DFT results

PET-OMAD-S (machine-learned potential) gives Sr3Pb3Nb4S16 (#12) a ΔE_f of -1.01 eV/atom.
PET-OMat-S (machine-learned potential) gives HfGa4 (Im-3m) a bulk elastic modulus of 48 GPa.
PBEsol0 predicts that Sc4InN5 (#12) has a calculated band gap of 2.41 eV.
RPBE predicts that beta-scandium has a density of states N(E) averaged over approximately E_F ± 0.2 eV of 2.600 states/eV per atom, an average Fermi velocity of 2.194 10⁵ m/s, a shear modulus (VRH average) of 13.59 GPa, a Hill-averaged Young's modulus of 37.44 GPa, an elastic stiffness c11 of 54.84 GPa and an elastic stiffness c12 of 48.84 GPa. Experimentally, Sc (P63/mmc) has a shear modulus of 29.1 GPa (CRC handbook value) and a Young's modulus of 75.2 GPa (298 K).
DFT-LDA predicts that Co2GeSi (#4) (uniaxial strain ∥ [100]: +1.5%, transverse dimensions constant) has a calculated band gap of 0.00 eV.
DFT (PBEsol) predicts that barium indate (Ba2In2O5) (#46) (+1% [100] uniaxial strain) has a maximum first-shell In–neighbour separation r_max of 2.323 Å and a mean lateral strain ε_lat of -0.386 %.
HSE06@PBE predicts that Li2NbSbO6 (#146) has a calculated band gap of 4.83 eV.
r2SCAN meta-GGA gives gamma-HMnO2 (at a pressure of 4 GPa) a maximum first-shell H–neighbour separation r_max of 1.023 Å and a relative volume change of -3.179 %.
PET-OMat-S (machine-learned potential) gives Ga4Sb3Bi (#8) a mean atomic volume of 30.9 Å³/atom.
WC predicts that cotunnite-type calcium hydride (-1.6% equibiaxial strain in (010)) (remark: doubtful) has a reciprocal of the direction-averaged inverse hole effective mass of 2.584 m_0.
DFT (PBE) gives AgAlSSe (Cc) (+0.75% biaxial strain in the (010) plane) an average electron effective mass of 0.17 m_0.
DFT (PBE) gives yttrium orthoaluminate (YAlO3) (#160) an elastic stiffness c33 of 282.1 GPa, an elastic stiffness c44 of 112.0 GPa, a ν_H of 0.303, an aggregate compressional wave velocity V_P of 7.763 km/s, a transverse acoustic velocity v_T in polycrystalline form of 4.127 km/s and a Debye characteristic temperature from elastic data of 598.6 K. Experimentally, YAlO3 (perovskite structure, Pnma) has a longitudinal speed of sound of 8.12 km/s (polycrystal) and a transverse speed of sound of 4.57 km/s (polycrystal).